First-principles data

Task: estimate the r2SCAN result for a neutral N vacancy in Zr2CN (space group P4/mmm) (32-atom cell).
Answer: average DOS within approximately ±0.4 eV of the Fermi level 0.239 states/eV per atom

Q: What does r2SCAN give for Sb substituting for Se in wurtzite CdSe (space group P63mc) (25% Sb)?
A: The unit cell dimension a is 4.309 Å, the c-axis length is 7.456 Å, the average distance from the dopant site to its 4 nearest neighbors is 2.827 Å and the relative variation of the volume per atom is 3.542 %.

Task: estimate the PBEsol result for a neutral H interstitial in CuSe2 (space group Pnnm) (24-atom cell).
Answer: maximum displacement of a host atom from its unrelaxed position 0.431 Å

Task: estimate the PBE result for the (11-20) surface of PtCoOSe (space group R3m) (6.3 Å film).
Answer: electron affinity χ 4.96 eV

Task: estimate the LDA result for a 2D sheet of ZrSeTe (space group P-3m1) (2 layers).
Answer: theoretical bandgap 0.00 eV

Q: What does PBE+D3(BJ) give for a Cl-on-Te substitution (site 3 of 3) in Sb4S3Te3 (space group P1) (1 in 9)?
A: The unit cell dimension a is 4.112 Å, the unit-cell edge length b is 7.086 Å, the c-axis length is 9.782 Å, the average distance from the dopant site to its 3 nearest neighbors is 2.929 Å and the relative variation of the volume per atom is 0.435 %.

Task: estimate the AM05 result for YInGa2Al4O12 (space group R3) (remark: doubtful: it includes the strain energy of another functional's geometry).
Answer: mixing energy relative to YGaAl2O6 and InGaAl2O6 in the R32 structure -1.592 meV atom⁻¹

Task: estimate the r2SCAN result for a 2D sheet of magnesium indium selenide (MgIn2Se4) (space group R-3m) (2 layers).
Answer: theoretical bandgap 1.04 eV

Task: estimate the r²SCAN+SOC result for a Ga-on-Pt substitution (next to 8 Al, 2 Cu, 1 Ni and 3 Pt) in Pt2NiCuAl4 (space group C2) (1 in 8).
Answer: average DOS within approximately ±0.4 eV of the Fermi level 0.283 states/eV per atom

Q: What does PET-MAD-S 1.6 (machine-learned potential) give for clinopyroxene magnesium metagermanate (space group C2/c)?
A: The V/N is 10.9 Å^3/atom.
Experimentally, it has a volume of 10.88 Å³/atom (293 K, diffraction).

Task: estimate the LDA result for Cu substituting for Ni (16-fold site) in ZrNi5 (space group F-43m) (1 in 20).
Answer: energy of substitution -0.27 eV

Q: What does PBEsol give for a Br-on-Te substitution (site 2 of 2) in Cd5S2SeTe2 (space group Cm) (1 in 6) (remark: doubtful: it includes the strain energy of another functional's geometry)?
A: The energy of substitution is -0.38 eV.

Task: estimate the PBEsol result for In3GaO6 (space group R3).
Answer: unit cell dimension a 5.392 Å and c-axis length 14.23 Å

Task: estimate the PBE result for cubic perovskite barium zirconium oxide.
Answer: V/N 15.1 Å^3/atom
As measured, it has a volume of 14.73 Å³/atom (diffraction).

Task: estimate the PBE result for an In-on-Ir substitution in Ir2Pd (space group I4/mmm) (1 in 18).
Answer: average DOS within approximately ±0.4 eV of the Fermi level 1.199 states/eV per atom

Task: estimate the PBEsol+D3(BJ) result for the (100) surface of HgZnF4 (space group Cmmm) (10.5 Å film).
Answer: electron affinity χ 5.73 eV

Q: What does PBE give for a neutral As vacancy (site 2 of 3) in Nb2AsP (space group Cm) (36-atom cell)?
A: The mean radial shift ⟨Δr⟩ of the defect's first neighbours (negative if inward) is -0.004 Å and the maximum displacement of a host atom from its unrelaxed position is 0.057 Å.

Q: What does HSE06@PBE give for a W-on-Mo substitution (site 1 of 4) in Mo4S5Se3 (space group P3m1) (1 in 12)?
A: The theoretical widest gap in the density of states around EF is 1.010 eV and the theoretical occupied-unoccupied gap is 1.010 eV.

Q: What does rev-vdW-DF2 give for ZrWS3Se (space group P3m1)?
A: The unit cell dimension a is 3.375 Å and the c-axis length is 12.52 Å.

Task: estimate the r2SCAN result for an As-on-Si substitution in B27 titanium monosilicide (1 in 16).
Answer: average DOS within approximately ±0.4 eV of the Fermi level 0.388 states/eV per atom

Task: estimate the HSE06 result for a 2D sheet of GeSb2S2Te2 (space group R3m) (1 layer).
Answer: valence band maximum below the vacuum level 5.15 eV

Q: What does PET-OMat-S (machine-learned potential) give for ZrWO4 (space group Pc)?
A: The incompressibility is 212 GPa.

Q: What does PBEsol give for FeCoB2 (space group Pmc2_1)?
A: The V/N is 7.6 Å^3/atom.

Task: estimate the PBEsol result for a neutral Si vacancy (next to 1 Si) in Ba5Si3 (space group P4/ncc) (32-atom cell, Si-rich).
Answer: formation enthalpy 1.51 eV